DFT (r2SCAN) gives TlAs4F13 (I-4) a calculated least direct gap of 6.06 eV and a calculated band gap with spin-orbit coupling of 5.60 eV.
r2SCAN+rVV10 predicts that Ag3SbSe2S2 (No. 5) has a calculated least direct gap of 0.54 eV and a calculated band gap with spin-orbit coupling of 0.54 eV.
Experiment gives GeSe (Pnma) a smallest direct gap of 1.15 eV (single crystal, room-temperature absorption). r2SCAN+rVV10 gives hexagonal GeSe a calculated least direct gap of 0.29 eV.
r2SCAN+U gives MgMoF6 (R-3) a calculated least direct gap of 2.03 eV.
DFT (r2SCAN) gives In2WO6 (No. 136) a calculated least direct gap of 2.04 eV and a calculated band gap with spin-orbit coupling of 2.03 eV.
r2SCAN+rVV10 predicts that SnP2O6F2 (No. 147) has a calculated least direct gap of 5.63 eV and a calculated band gap with spin-orbit coupling of 5.41 eV.
DFT (r2SCAN) gives PrP3O9 (No. 20) (remark: 4f levels left out) a calculated least direct gap of 6.29 eV.
r2SCAN+U predicts that VSiF6 (No. 148) has a calculated least direct gap of 3.84 eV.
r2SCAN+rVV10 gives stibioclaudetite (SbAsO3) a calculated least direct gap of 3.88 eV and a calculated band gap with spin-orbit coupling of 3.75 eV.
DFT (r2SCAN) predicts that Li4NCl (R-3m) has a calculated least direct gap of 2.50 eV.
DFT (r2SCAN) gives Gd(OH)2Cl (P21/m) a calculated least direct gap of 4.67 eV.
Experimentally, Ca3GeO (Imma) has a band gap of 0.8 eV (powder, diffuse reflectance). DFT (r2SCAN) predicts that cubic antiperovskite Ca3GeO (Pm-3m) has a calculated least direct gap of 0.24 eV.
DFT (r2SCAN) gives Zr7O8N4 (No. 1) a calculated least direct gap of 3.32 eV.
r2SCAN+U predicts that MgFeSn2O6 (No. 1) has a calculated least direct gap of 1.17 eV and a calculated band gap with spin-orbit coupling of 1.18 eV.
As measured, Ga2Te3 (F-43m) has a band gap of 1.1 eV (298 K). r2SCAN+rVV10 gives Ga2Te3 (No. 109) a calculated least direct gap of 1.40 eV and a calculated band gap with spin-orbit coupling of 1.01 eV.
r2SCAN+rVV10 predicts that Ba2SiTe4 (No. 11) has a calculated least direct gap of 1.44 eV and a calculated band gap with spin-orbit coupling of 1.27 eV.
DFT (r2SCAN) predicts that Y4CrOS6 (No. 31) has a calculated least direct gap of 0.68 eV.
DFT (r2SCAN) gives marcasite LiO2 (No. 58) a calculated least direct gap of 0.57 eV.
r2SCAN+U predicts that Co(SO4)F (No. 2) has a calculated least direct gap of 1.30 eV.
r2SCAN+rVV10 gives Sr2GeSe2S2 (Ama2) a calculated least direct gap of 2.59 eV.
DFT (r2SCAN) gives Sr2Ag2ZrS5 (No. 12) a calculated least direct gap of 0.90 eV.
r2SCAN+U gives BaFe(AsO4)2 (No. 12) a calculated least direct gap of 0.64 eV.
DFT (r2SCAN) gives NaNdTiO4 (No. 129) (remark: 4f levels left out) a calculated least direct gap of 3.13 eV.
DFT (r2SCAN) gives TlBF4 (No. 62) a calculated least direct gap of 6.24 eV and a calculated band gap with spin-orbit coupling of 5.81 eV.
r2SCAN+rVV10 predicts that BiNF3 (C2/c) has a calculated least direct gap of 5.40 eV and a calculated band gap with spin-orbit coupling of 4.74 eV.
r2SCAN+rVV10 predicts that MgCdSeS (R3m) has a calculated least direct gap of 1.86 eV.
DFT (r2SCAN) gives Ag6RuF12 (No. 148) a calculated least direct gap of 0.22 eV.
DFT (r2SCAN) gives BaGd2PtO5 (No. 127) a calculated least direct gap of 3.03 eV and a calculated band gap with spin-orbit coupling of 2.74 eV.
DFT (r2SCAN) predicts that ordered Sr0.75Ca0.25O (No. 221) has a calculated least direct gap of 3.82 eV.
DFT (r2SCAN) gives La2BiO5 (No. 5) a calculated least direct gap of 1.60 eV and a calculated band gap with spin-orbit coupling of 1.32 eV.
r2SCAN+U gives Ni(VO)2(PO4)2 (No. 14) a calculated least direct gap of 1.79 eV.
r2SCAN+U gives Sr3PbNiO6 (No. 167) a calculated least direct gap of 1.31 eV and a calculated band gap with spin-orbit coupling of 1.27 eV.